{"compound": "C2HfSi", "space_group": "P-4m2", "system": "under biaxial strain of +2% in the (001) plane", "method": "DFT-PBEsol", "modulus of rigidity (Hill average) [GPa]": 45.74, "Hill-averaged Young's modulus [GPa]": 125.3, "stiffness matrix element C11 [GPa]": 285.6, "stiffness matrix element C12 [GPa]": 70.16, "stiffness matrix element C13 [GPa]": 126.1, "stiffness matrix element C33 [GPa]": 230.6}
{"compound": "hexagonal Na3Sb", "space_group": "P63/mmc", "system": "-2% biaxial strain in the (0001) plane", "experiment": "unstrained Na3Sb (P63/mmc): volume = 29.48 Å³/atom (diffraction)", "method": "DFT (LDA)", "cell volume per atom [Å^3/atom]": 26.3}
{"compound": "ordered Ga0.5Al0.5Sb", "space_group": "P-4m2", "method": "HSE06@PBE", "computed lowest direct bandgap [eV]": 1.165}
{"compound": "rhombohedral Al4C3", "space_group": "R-3m", "system": "-1% biaxial strain in the (0001) plane", "method": "DFT-PBEsol", "relative change in the (0001) interplanar spacing [%]": 0.299}
{"compound": "CLi2P2", "space_group": "I4/mmm", "method": "PET-OMat-S (machine-learned potential)", "stiffness matrix element C44 [GPa]": 2.33, "Hill-averaged Poisson ratio": 0.384}
{"compound": "Ag3Mg4NiSb4", "space_group": "P-43m", "method": "PET-OMAD-S (machine-learned potential)", "speed of sound (shear waves, polycrystal) [km/s]": 1.997, "elastic-constant Debye temperature TD [K]": 240.4}
{"compound": "B2Co2La", "space_group": "I4/mmm", "method": "DFT-PBEsol", "enthalpy of formation [eV/atom]": -0.52}
{"compound": "C2SiZr", "space_group": "P3m1", "system": "under biaxial strain of -4.5% in the (0001) plane", "method": "MACE-MPA-0 (machine-learned potential)", "E(ε) − E(0) [meV/atom]": 33.64, "average in-plane stress (tensile positive) [GPa]": -9.125}
{"compound": "defect chalcopyrite Al2CdS4", "experiment": "bulk modulus = 44.6 GPa (defect chalcopyrite, second-order Birch-Murnaghan fit, high-pressure X-ray diffraction)", "method": "DFT-PBEsol", "bulk modulus B [GPa]": 41}
{"compound": "rocksalt SSc", "space_group": "Fm-3m", "system": "uniaxial strain ∥ [001]: +1.6%", "experiment": "unstrained SSc (Fm-3m): volume = 17.23 Å³/atom (diffraction)", "method": "DFT-PBEsol", "cell volume per atom [Å^3/atom]": 17.3}
{"compound": "K2S", "space_group": "Fm-3m", "system": "+1% uniaxial strain along [111]", "method": "DFT-PBE", "E(ε) − E(0) [meV/atom]": 0.255, "uniaxial stress (tension positive) [GPa]": 0.213}
{"compound": "CsBr", "space_group": "Fm-3m", "system": "on the lattice of CsI", "experiment": "unstrained CsBr (Pm-3m): band gap = 7.3 eV", "method": "HSE06@PBE", "computed Eg [eV]": 5.13}
{"compound": "B1 CaS", "experiment": "band gap = 4.41 eV", "method": "PBE+D3(BJ)", "computed Eg [eV]": 2.29}
{"compound": "rhombohedral Sb", "space_group": "R-3m", "system": "+2% biaxial strain in the (10-10) plane", "experiment": "unstrained Sb (R-3m): volume = 29.99 Å³/atom (78 K, diffraction)", "method": "DFT-PBEsol", "cell volume per atom [Å^3/atom]": 30.5}
{"compound": "PdAg2Sn", "space_group": "Fm-3m", "method": "LAK", "density of states within about 0.2 eV of the Fermi energy [states/eV per atom]": 0.346, "Fermi velocity averaged over the Fermi surface [10⁵ m/s]": 9.514}
{"compound": "ordered Sc0.5Ga0.5N", "space_group": "Cm", "method": "DFT-PBEsol", "bulk modulus B [GPa]": 155}